[DFT-PBEsol] BaSbH (space group P1), +3% biaxial strain in the (010) plane: calculated Eg = 0.25 eV
[PET-OMAD-S (machine-learned potential)] orthorhombic Na4Al3Ge (space group No. 25): K0 = 26 GPa
[MEAM (force field)] orthorhombic NiFeCo6 (space group No. 65) (remark: without LO-TO splitting): highest Γ-point phonon frequency = 286 cm⁻¹
[SevenNet-0 (machine-learned potential)] tetragonal Si3Ge2Sn (space group No. 119): K0 = 62 GPa
[EAM (force field)] cubic PtNiAl2 (space group No. 225) (remark: without LO-TO splitting): highest Γ-point phonon frequency = 258 cm⁻¹
[TASK] Ta3VC4 (space group Pm-3m), +0.8% uniaxial strain along [001]: N(E) within ~0.2 eV of EF = 0.426 states/eV per atom
[DFT-r2SCAN] triclinic Sc4CSeS2 (space group No. 2), -1.2% equibiaxial strain in (001): volume = 16.9 Å^3/atom
[DFT-r2SCAN] monoclinic Cu4Si2TeSe5 (space group No. 8): volumetric mass density = 5.344 g/cm³, mean distance to the closest neighbouring atom = 2.345 angstrom, a-axis lattice constant = 6.879 angstrom, unit-cell parameter b = 11.65 angstrom, cell length c = 6.876 angstrom, ∠(a, c) of the conventional cell = 110.1 degrees
[r2SCAN+rVV10] CH8N4O4S (space group P-1), at 0.5 GPa (remark: doubtful): conduction-band effective mass = 5.12 m_e
[DFT-r2SCAN] triclinic HfPd3Te2Se6 (space group No. 1), cell parameters taken from PtPd3Te2Se6: N(E) within ~0.4 eV of EF = 0.346 states/eV per atom
[DFT-PBEsol] orthorhombic HfTi2GeO8 (space group No. 65): formation energy per atom = -2.89 eV atom⁻¹
[GLLB-SC] tetragonal Mg2CdHgTe4 (space group No. 82), -3% equibiaxial strain in (001): hole effective mass mh* harmonically averaged over directions = 0.332 m_e
[SevenNet-l3i5 (machine-learned potential)] cubic ZrAuF6 (space group No. 225): volume = 20.3 Å^3/atom
[PET-OMat-S (machine-learned potential)] CoFe4Ni3 (space group C2): polycrystalline shear modulus in the Voigt-Reuss-Hill approximation = 58.42 GPa, VRH Young's modulus = 155.9 GPa, Poisson's ratio from the Hill-averaged bulk and shear moduli = 0.335, longitudinal sound velocity vl (polycrystalline) = 5.269 km s⁻¹, S-wave velocity of the polycrystalline material = 2.628 km s⁻¹, Debye temperature derived from elastic moduli = 391.8 K
[SevenNet-0 (machine-learned potential)] La4In5S13 (space group Pbam): K0 = 59 GPa
[DFT-r2SCAN] monoclinic PbSi4C5 (space group No. 8): formation energy per atom = 0.08 eV atom⁻¹
[DFT (LDA)] cubic YPb3 (space group No. 221): volume = 27.1 Å^3/atom; vs measured: volume 28.05 Å³/atom (diffraction)
[DFT-r2SCAN] orthorhombic In3P2As (space group No. 71): formation energy per atom = -0.11 eV atom⁻¹
[DFT-HSE06] orthorhombic Fe5Pt4Ni (space group No. 47), +1.2% equibiaxial strain in (001): calculated Eg = 0.00 eV
[DFT-PBEsol] tetragonal Mo3Al2 (space group No. 127), at 10 gigapascals: volume = 14.3 Å^3/atom
[DFT-PBEsol] orthorhombic Sc4Fe3Pd (space group No. 65), cell parameters taken from Sc4Ru3Pd: calculated Eg = 0.00 eV
[DFT-HSE06] orthorhombic MgCdSe2 (space group No. 38), -0.5% equibiaxial strain in (100): calculated Eg = 2.37 eV
[MGGAC] trigonal praseodymium oxysulfide (Pr2O2S) (space group No. 164), +1% equibiaxial strain in (11-20): maximum spin magnetic moment on a single atom = 1.855 μB
[DFT-PBEsol] tetragonal RuSi2 (space group No. 123): formation energy per atom = -0.47 eV atom⁻¹; vs measured: RuSi2 (phase not stated): formation enthalpy -16 kcal/mol (298 K)